r2SCAN predicts that Cu2SbTe in P-6m2 has a shear modulus of 25.8 GPa, a Young's modulus (Y) of 70.2 GPa, a Poisson's ratio of 0.36, a mass density of 7.83 g/cm3, a bulk modulus of 84.6 GPa and a Ranganathan–Ostoja-Starzewski anisotropy index of 0.04.
r2SCAN predicts that NbFeAs in F-43m has a shear modulus of 105 GPa, a Young's modulus (Y) of 269 GPa, a Poisson's ratio of 0.28, a mass density of 8.18 g/cm3, a bulk modulus of 202 GPa and a Ranganathan–Ostoja-Starzewski anisotropy index of 0.02.
r2SCAN predicts that orthorhombic AsCoNi in Amm2 has a shear modulus of 52.0 GPa, a Young's modulus (Y) of 140 GPa, a Poisson's ratio of 0.35, a mass density of 8.73 g/cm3, a bulk modulus of 154 GPa and a Ranganathan–Ostoja-Starzewski anisotropy index of 0.15.
r2SCAN predicts that GaPSeS3 in P1 has a shear modulus of 17.6 GPa, a Young's modulus (Y) of 42.9 GPa, a Poisson's ratio of 0.22, a mass density of 3.20 g/cm3, a bulk modulus of 23.8 GPa and a Ranganathan–Ostoja-Starzewski anisotropy index of 2.1.
r2SCAN gives trigonal Ag$_5$O$_6$Pb$_2$ in P$\bar{3}$1m a shear modulus of 18.3 GPa, a Young's modulus (Y) of 51.8 GPa, a Poisson's ratio of 0.42, a mass density of 8.80 g/cm3, a bulk modulus of 104 GPa and a Ranganathan–Ostoja-Starzewski anisotropy index of 2.5.
r2SCAN gives K2Pt(NO2)4Cl2 in P21/c a shear modulus of 6.2 GPa, a Young's modulus (Y) of 16.4 GPa, a Poisson's ratio of 0.33, a mass density of 3.06 g/cm3, a bulk modulus of 14.8 GPa and a Ranganathan–Ostoja-Starzewski anisotropy index of 7.2.
r2SCAN predicts that face-centered cubic Th has a shear modulus of 41.5 GPa, a Young's modulus (Y) of 99.8 GPa, a Poisson's ratio of 0.20, a mass density of 12 g/cm3, a bulk modulus of 55.8 GPa and a Ranganathan–Ostoja-Starzewski anisotropy index of 1.1. As measured, it has a shear modulus of 27 GPa, a Young's modulus of 74.5 GPa (fcc), a Poisson's ratio of 0.27 (fcc, 298 K), a density of 11.5 g/cm³ (fcc, 293 K) and a bulk modulus of 54.3 GPa (measurement temperature between 1 and 300 K).
r2SCAN predicts that cubic Mo$_4$NbSc in F$\bar{4}$3m has a shear modulus of 67.6 GPa, a Young's modulus (Y) of 182 GPa, a Poisson's ratio of 0.35, a mass density of 8.24 g/cm3, a bulk modulus of 200 GPa and a Ranganathan–Ostoja-Starzewski anisotropy index of 0.14.
r2SCAN+rVV10 gives triclinic C$_{12}$H$_{12}$Dy$_2$N$_2$O$_{16}$ in P$\bar{1}$ a shear modulus of 16.7 GPa, a Young's modulus (Y) of 43.1 GPa, a Poisson's ratio of 0.30, a mass density of 2.97 g/cm3, a bulk modulus of 26.8 GPa and a Ranganathan–Ostoja-Starzewski anisotropy index of 5.1.
r2SCAN+rVV10 predicts that Sc5Te6 in C2/m has a shear modulus of 36.8 GPa, a Young's modulus (Y) of 90.7 GPa, a Poisson's ratio of 0.23, a mass density of 5.57 g/cm3, a bulk modulus of 56.3 GPa and a Ranganathan–Ostoja-Starzewski anisotropy index of 0.84.
r2SCAN predicts that monoclinic As$_2$S$_3$Sc$_6$Te in C2/m has a shear modulus of 58.8 GPa, a Young's modulus (Y) of 145 GPa, a Poisson's ratio of 0.23, a mass density of 4.48 g/cm3, a bulk modulus of 90.2 GPa and a Ranganathan–Ostoja-Starzewski anisotropy index of 0.54.
r2SCAN predicts that rhombohedral Ga$_2$Rh$_3$S$_2$ in R$\bar{3}$m has a shear modulus of 62.3 GPa, a Young's modulus (Y) of 160 GPa, a Poisson's ratio of 0.28, a mass density of 7.62 g/cm3, a bulk modulus of 123 GPa and a Ranganathan–Ostoja-Starzewski anisotropy index of 0.42.
r2SCAN gives IrCuB in Fdd2 a shear modulus of 71.9 GPa, a Young's modulus (Y) of 193 GPa, a Poisson's ratio of 0.34, a mass density of 12.6 g/cm3, a bulk modulus of 198 GPa and a Ranganathan–Ostoja-Starzewski anisotropy index of 0.71.
r2SCAN gives ZnTiTeO6 in P-31c a shear modulus of 55.4 GPa, a Young's modulus (Y) of 147 GPa, a Poisson's ratio of 0.33, a mass density of 5.59 g/cm3, a bulk modulus of 137 GPa and a Ranganathan–Ostoja-Starzewski anisotropy index of 1.1.
r2SCAN+rVV10 gives trigonal BaHMgSb in P3m1 a shear modulus of 26.8 GPa, a Young's modulus (Y) of 64.8 GPa, a Poisson's ratio of 0.21, a mass density of 4.66 g/cm3, a bulk modulus of 34.1 GPa and a Ranganathan–Ostoja-Starzewski anisotropy index of 1.0.
r2SCAN gives tetragonal CaIrNiSi$_2$ in I$\bar{4}$m2 a shear modulus of 73.7 GPa, a Young's modulus (Y) of 185 GPa, a Poisson's ratio of 0.26, a mass density of 7.23 g/cm3, a bulk modulus of 127 GPa and a Ranganathan–Ostoja-Starzewski anisotropy index of 0.17.
r2SCAN gives cubic CuEu in Pm$\bar{3}$m a shear modulus of 20.6 GPa, a Young's modulus (Y) of 53.0 GPa, a Poisson's ratio of 0.29, a mass density of 7.64 g/cm3, a bulk modulus of 41.7 GPa and a Ranganathan–Ostoja-Starzewski anisotropy index of 0.15.
r2SCAN gives cubic LaMg$_4$Sr in F$\bar{4}$3m a shear modulus of 20.8 GPa, a Young's modulus (Y) of 51.4 GPa, a Poisson's ratio of 0.24, a mass density of 3.01 g/cm3, a bulk modulus of 32.4 GPa and a Ranganathan–Ostoja-Starzewski anisotropy index of 0.21.
r2SCAN gives orthorhombic Au$_2$S in Cmcm a shear modulus of 11.2 GPa, a Young's modulus (Y) of 31.7 GPa, a Poisson's ratio of 0.42, a mass density of 9.88 g/cm3, a bulk modulus of 62.2 GPa and a Ranganathan–Ostoja-Starzewski anisotropy index of 12. In the lab, Au2S (cubic cuprite-type, Pn-3m) shows a bulk modulus of 18.6 GPa (powder, 300 K, diamond-anvil cell synchrotron XRD). In the lab, Au2S (cubic, Pn-3m) shows a density of 11 g/cm³ (298 K).
r2SCAN gives orthorhombic Ag$_3$La$_3$Zn$_8$ in Immm a shear modulus of 22.9 GPa, a Young's modulus (Y) of 62.2 GPa, a Poisson's ratio of 0.36, a mass density of 7.53 g/cm3, a bulk modulus of 74.0 GPa and a Ranganathan–Ostoja-Starzewski anisotropy index of 3.5.
r2SCAN predicts that monoclinic Ni$_7$Pt$_3$ in C2/m has a shear modulus of 94.0 GPa, a Young's modulus (Y) of 247 GPa, a Poisson's ratio of 0.32, a mass density of 13.6 g/cm3, a bulk modulus of 224 GPa and a Ranganathan–Ostoja-Starzewski anisotropy index of 0.42.
r2SCAN+rVV10 gives orthorhombic As$_4$Ba$_3$Ge in Pnma a shear modulus of 23.6 GPa, a Young's modulus (Y) of 58.6 GPa, a Poisson's ratio of 0.24, a mass density of 5.39 g/cm3, a bulk modulus of 38.0 GPa and a Ranganathan–Ostoja-Starzewski anisotropy index of 0.28.
r2SCAN predicts that tetragonal Fe$_5$Ti$_4$V in P4/mmm has a shear modulus of 72.6 GPa, a Young's modulus (Y) of 171 GPa, a Poisson's ratio of 0.18, a mass density of 6.50 g/cm3, a bulk modulus of 88.2 GPa and a Ranganathan–Ostoja-Starzewski anisotropy index of 0.09.
r2SCAN gives orthorhombic GeHfTi$_2$ in Cmcm a shear modulus of 73.3 GPa, a Young's modulus (Y) of 185 GPa, a Poisson's ratio of 0.26, a mass density of 8.14 g/cm3, a bulk modulus of 130 GPa and a Ranganathan–Ostoja-Starzewski anisotropy index of 1.2.